Computed values

According to r2SCAN, tetragonal Ag2MnSnSe4 (space group #121) (keeping the Ag2CdSnSe4 lattice) has a ⟨d_NN⟩ of 2.609 Å and a ⟨d_NN⟩ (Mn site, 4-fold coordination) of 2.593 Å.

According to r2SCAN, Rb2Li2SnO4 (space group C2/m) (remark: without LO-TO splitting) has a highest-frequency Γ mode without LO–TO splitting of 648 cm^-1.

According to LDA, 3R-Lu2CCl2 (under 4.5 GPa) has a mean atomic volume of 17.7 Å³ per atom.

According to HSE06, tetragonal Cu2ScAlS4 (space group #121) has a computed lowest direct bandgap of 2.813 eV and a hole conductivity effective mass (directional harmonic mean) of 1.175 m0.

At the PBEsol level, orthorhombic K2SnBrI3 (space group #71) shows an enthalpy of formation of -1.24 eV atom⁻¹.

At the r2SCAN level, trigonal InGaBP3 (space group #156) ((0001) plane strained biaxially by +0.5%) shows a mean atomic volume of 19.2 Å³ per atom.

At the r2SCAN level, orthorhombic germanium ditelluride (GeTe2) (space group #43) ((001) plane strained biaxially by -3%) (remark: without LO-TO splitting) shows a highest-frequency Γ mode without LO–TO splitting of 265 cm^-1.

According to PET-OMAD-S (machine-learned potential), tetragonal SnSi5 (space group #119) has a Hill shear modulus of 37.81 GPa, a Young's modulus E in the Hill approximation of 97.36 GPa, a second-order elastic constant C11 of 135.9 GPa, a second-order elastic constant C12 of 38.06 GPa, a second-order elastic constant C13 of 57.11 GPa and a second-order elastic constant C33 of 111.2 GPa.

According to PET-OMat-S+D3(BJ) (machine-learned potential), orthorhombic ordered CaAuAs0.25P0.75 (space group #44) has an enthalpy of formation of -0.91 eV atom⁻¹.

At the WC level, trigonal ordered K0.5Na0.5CuSe (space group #164) (remark: doubtful: it includes the strain energy of another functional's geometry) shows an enthalpy of formation of -0.62 eV atom⁻¹.

At the PET-OMAD-S+D3(BJ) (machine-learned potential) level, monoclinic Rb2HSeI (space group #11) (remark: doubtful: it relaxed to a cell whose proportions differ from the given one's by over 8%) shows an enthalpy of formation of -1.14 eV atom⁻¹.

According to PBE0@PBE, rhombohedral Li4NCl (space group #166) ((0001) plane strained biaxially by -0.5%) has a computed band gap E_g of 3.54 eV.

According to PBEsol, Ga3AlBN5 (space group R3m) has a compression modulus of 208 GPa.

At the rVV10 level, orthorhombic InGaS3 (space group #36) ((010) plane strained biaxially by -0.75%) (remark: without LO-TO splitting) shows a highest-frequency Γ mode without LO–TO splitting of 366 cm^-1.

According to r2SCAN, ilmenite-type zinc metagermanate (space group #148) ((0001) plane strained biaxially by +1.2%) has a static dielectric constant ε_0 of 15.0.

At the PBEsol level, orthorhombic ordered Cd0.5Hg0.5S0.25Se0.5Te0.25 (space group #38) shows an enthalpy of formation of -0.34 eV atom⁻¹.

At the SevenNet-0 (machine-learned potential) level, rhombohedral ordered Hg0.25Cd0.75Se0.25Te0.75 (space group #160) shows a Hill shear modulus of 9.71 GPa, a Young's modulus E in the Hill approximation of 26.69 GPa, a second-order elastic constant C11 of 50.94 GPa, a second-order elastic constant C12 of 28.83 GPa, a second-order elastic constant C13 of 26.36 GPa and a second-order elastic constant C33 of 53.88 GPa.

At the r2SCAN level, HfZr2Ru3 (space group P4/mmm) (remark: without LO-TO splitting) shows a highest-frequency Γ mode without LO–TO splitting of 266 cm^-1.

At the r2SCAN-L level, SrPd2P2 (space group P4/mmm) shows a mean atomic volume of 18.1 Å³ per atom. In experiments on SrPd2P2 (I4/mmm), the volume is 17.48 Å³/atom (diffraction).

According to r2SCAN+rVV10, hexagonal Sr3As2P (space group #189) has an electron effective mass of 0.21 m0.

According to optB86b-vdW, NiIn2 (space group I4/mcm) has an enthalpy of formation of -0.13 eV atom⁻¹.

At the HSE06 level, tetragonal ZrTaPt (space group #129) (remark: without LO-TO splitting) shows a highest-frequency Γ mode without LO–TO splitting of 208 cm^-1.

At the MACE-MPA-0 (machine-learned potential) level, tetragonal Sr2NbO4 (space group #139) shows a lowest optical phonon frequency at Γ (imaginary shown as negative) of 62.22 cm^-1.

According to r2SCAN50, K3Zn2F7 (space group I4/mmm) (+2.4% biaxial strain in the (100) plane, other dimensions held) has a computed band gap E_g of 10.64 eV.